First-principles data

Compound, Symmetry, System, Method, Remark, Result, experiment
Li2NbSe2, P-4m2, +0.8% biaxial strain in the (001) plane, rSCAN, -, volume 20.6 Å³ per atom, -
TaMo, Pm-3m, +3.6% shear strain between [001] and [110], PBEsol, without LO-TO splitting, highest zone-center phonon 235 cm⁻¹, -
SnPt2Te6, -, atomically thin sheet, LDA, -, theoretical smallest direct gap 0.627 eV, -
Sb4NI, P3m1, -, LDA, -, density of states within about 0.4 eV of the Fermi level 0.388 states/eV per atom, -
LuNbO4, P-4m2, -, PBE, -, volume 11.5 Å³ per atom, -
HfNb4C2N3, R3m, -, r2SCAN, -, density of states within about 0.2 eV of the Fermi level 0.320 states/eV per atom, -
BiRuO3, R3c, -, LDA, -, density of states within about 0.2 eV of the Fermi level 0.697 states/eV per atom, -
ZnSnO2, P4mm, -, r2SCAN, -, theoretical smallest direct gap 2.049 eV, -
In3Ga3S2Se4, Cm, -2.25% isotropic strain within the (001) plane, PBE+D3(BJ), -, volume 24.9 Å³ per atom, -
AgCd2AlTe4, Amm2, -, PBEsol, -, theoretical band gap 0.23 eV, -
Ti, Im-3m, at 20 GPa, GFN1-xTB (tight binding), -, volume 15.9 Å³ per atom, "Ti (Im-3m) at ambient pressure: volume = 17.68 Å³/atom (298 K, diffraction)"
MnFe2Al, I4/mmm, -, LDA, -, magnetic moment 0.00 μB per atom, "MnFe2Al (Fm-3m): saturation moment per atom = 0.3425 μB (2 K, spontaneous magnetization)"
cubic ZrO2, -, -, GW (G₀W₀@PBE), -, theoretical band gap 4.89 eV, "band gap = 5.8 eV (cubic fluorite, indirect)"
Cd3PSb, P3m1, at 2 GPa, PBEsol, -, volume 22.9 Å³ per atom, -
Ge3SiO8, R-3, -1.6% strain applied along the [1-100] axis, PBE+D3, -, theoretical smallest direct gap 1.482 eV, -
Sn3MgO4, -, atomically thin sheet, PBE+D3(BJ), doubtful, ionization energy 4.69 eV, -
zinc-blende AlP, F-43m, -, revPBE, -, theoretical smallest direct gap 3.357 eV, smallest direct gap = 3.56 eV (300 K)
WZrS2Te2, P-6m2, -, rVV10, -, bulk modulus 43 GPa, -
In5AlP2As4, Pm, -0.8% biaxial strain in the (001) plane, PBE, -, "energy relative to the unstrained cell 1.258 meV/atom; mean in-plane stress, positive in tension -0.940 GPa", -
SnSi5, P3m1, -2.4% isotropic strain within the (0001) plane, PBEsol, without LO-TO splitting, highest zone-center phonon 487 cm⁻¹, -
TaW4C5, P-6m2, -, MACE-MPA-0 (machine-learned potential), -, formation energy -0.15 eV per atom, -
BiSbO4, Cmmm, -, PBEsol, -, lattice constant a 7.140 Å; lattice constant b 7.341 Å; lattice constant c 3.274 Å; density 7.639 g/cm³; mean distance to the nearest neighbour 2.055 Å; shortest distance from Bi to its first shell of neighbours 2.298 Å, -
Fe5Co2, Fmmm, +1.2% isotropic strain within the (001) plane, PBE, -, lattice constant a 2.871 Å; lattice constant b 4.078 Å; lattice constant c 27.91 Å; density 8.071 g/cm³; mean distance to the nearest neighbour 2.454 Å; shortest distance from Fe to its first shell of neighbours 2.448 Å, -
GaAl4Sb5, Cm, +2.4% isotropic strain within the (100) plane, PET-OMat-S (machine-learned potential), -, volume 31.2 Å³ per atom, -